Simulation summary

Ti2PdZn(100) surface (#139) (5.8 Å thick film) was studied in mBEEF, where its calculated energy gap equals 0.00 eV.
Within PBEsol, a Cd-for-Ag substitution (site 3 of 3) in AuAg5In2 (#55) (1 out of 20) is found to have an energy of substitution of 0.07 eV.
Within EAM (force field), Fe4Co6Ni5Pd (#1) is found to have a Debye temperature (elastic) of 369.6 K.
Within PBEsol, KNaSr2Br6 (#146) is found to have a directionally averaged hole effective mass (harmonic mean) of 1.181 m_e, a Hill shear modulus of 5.99 GPa, an E_VRH of 16.25 GPa, an elastic modulus C11 of 27.26 GPa, an elastic modulus C12 of 16.60 GPa and an elastic modulus C13 of 14.97 GPa.
Ta2W4Ga5B3 (C2) was studied in PET-OMAD-S (machine-learned potential), where its largest normal-mode wavenumber at the simulation cell's Brillouin-zone center equals 835.8 cm-1.
Within optPBE-vdW, an I-for-Se substitution in Mg2CuGaSe4 (#121) (1 out of 20) (remark: doubtful: the moment doesn't fit the electron count, so bands are partly filled on this k-mesh) is found to have a net μ_spin per cell of 0.744 μ_B and a max. atomic spin moment m_s of 0.166 μ_B.
Within optB86b-vdW, LaNiCuAl2(100) surface (#129) (4.2 Å thick film) is found to have a work function Φ of 3.07 eV.
Fe14CoNi (Cmmm) was studied in PBEsol, where its D(E) averaged from about 0.4 eV below to about 0.4 eV above E_F equals 0.962 states/eV per atom, its spin polarization P close to the Fermi level equals 7.10 % and its max. atomic spin moment m_s equals 2.558 μ_B.
Within r²SCAN, a (100) slab of K2CaBr4 (thickness t ≈ 12 Å (ordered-cell indices)) is found to have a conduction band minimum below the vacuum level of 1.36 eV.
Within r²SCAN, a neutral vacancy on the Se sublattice (next to 3 Cd and 3 Pb) in Pb2CdSnSe4 (#166) (32-atom supercell, referenced to the pure elements) is found to have an E_form of 2.63 eV.
Within BEEF-vdW, a (001) film of Y2CoAl4Ge2 (about 10 Å thick (on the ordered crystal's own axes)) (remark: doubtful) is found to have a D(E) averaged from about 0.2 eV below to about 0.2 eV above E_F of 0.613 states/eV per atom.
Within RPA@r²SCAN, TiCu4 (#87) (remark: doubtful: it includes the strain energy of another functional's geometry) is found to have a formation energy from the elements of -0.07 eV atom⁻¹. Experimentally, TiCu4 (Pnma) has a formation enthalpy of -27.65 kJ/mol (calorimetry).
In2VO5(001) surface (#63) (5.1 Å thick film) was studied in r²SCAN+D3(BJ)-ATM, where its D(E) averaged from about 0.2 eV below to about 0.2 eV above E_F equals 0.221 states/eV per atom, its spin polarization P close to the Fermi level equals 61.22 % and its max. atomic spin moment m_s equals 0.621 μ_B.
CsNiI3(10-10) surface (#194) (6.8 Å thick film) was studied in PET-OMat-S+D3(BJ) (machine-learned potential) (remark: not the ground state), where its surface energy σ equals 0.18 J/m2.
ZrFe4Si2 (#136) was studied in HISS (remark: doubtful), where its volume equals 14.0 Å³ per atom.
La5Ga4Al (#123) was studied in HISS, where its calculated energy gap equals 0.00 eV.
Within r²SCAN, the (311) surface of purple plague (AuAl2) (Fm-3m) (16.3 Å film) is found to have a surface energy σ of 1.64 J/m2.
Within PBEsol, aluminum arsenide is found to have a volume of 23.0 Å³ per atom. Experimentally, it has a volume of 22.67 Å³/atom (diffraction).
Within MACE-MPA-0 (machine-learned potential), CoSn4(001) surface (#142) (5.8 Å thick film) is found to have a surface energy σ of 0.44 J/m2.
Cs2PdTeSe (#26) was studied in HISS, where its bulk modulus B equals 25 GPa.
Within PBEsol, a neutral vacancy on the P sublattice (site 1 of 2) in B3P2As (#156) (periodic cell with 24 atoms) (remark: doubtful: the cell, or its vacuum, may be too small for this result) is found to have a net μ_spin per cell of 1 μ_B and a max. atomic spin moment m_s of 0.128 μ_B.
Within r²SCAN, the neutral Ag self-interstitial in Au2Ag (#141) (Ag-rich limit, 24-atom supercell) is found to have an E_form of 3.86 eV.
Within r²SCAN, Zr5Ga3(101) surface (#140) (7.2 Å thick film) is found to have a work function Φ of 3.69 eV.
Within PBEsol, Nb2WMo8(001) surface (#12) (6.8 Å thick film) is found to have a D(E) averaged from about 0.2 eV below to about 0.2 eV above E_F of 1.127 states/eV per atom.
Au2Zn3(100) surface (#43) (9.2 Å thick film) was studied in HSE06, where its calculated energy gap equals 0.00 eV.
Within PBEsol, MgHfCd2 (#123) is found to have a volume of 20.3 Å³ per atom.
Within PBEsol, the (11-20) surface of SrAu6Ge (R-3m) (17.1 Å film) is found to have a work function Φ of 4.84 eV.
Within MACE-MPA-0 (machine-learned potential), Heusler Ni2MnSn(110) surface (#225) (4.2 Å thick film) is found to have a surface energy σ of 1.20 J/m2.
Within HSE06, Ag substituting for Nb in A15 Nb3Sn (Pm-3n) (1 in 24) is found to have a D(E) averaged from about 0.4 eV below to about 0.4 eV above E_F of 0.714 states/eV per atom.
Within AM05, P substituting for Sb in Cu3SbSe4 (I-42m) (1 in 4) (remark: doubtful: it includes the strain energy of another functional's geometry) is found to have an energy of substitution of 0.43 eV.
Neutral antisite As on the Ga sublattice (site 2 of 6) in Ga3AlAs4 (#156) (periodic cell with 48 atoms) was studied in OFR2, where its calculated energy gap between occupied and unoccupied states equals 0.091 eV.
Within HSE06, neutral antisite Y on the Cu sublattice in YCr4Cu3O12 (#204) (periodic cell with 40 atoms) (remark: doubtful) is found to have a net μ_spin per cell of 14 μ_B and a max. atomic spin moment m_s of 2.410 μ_B.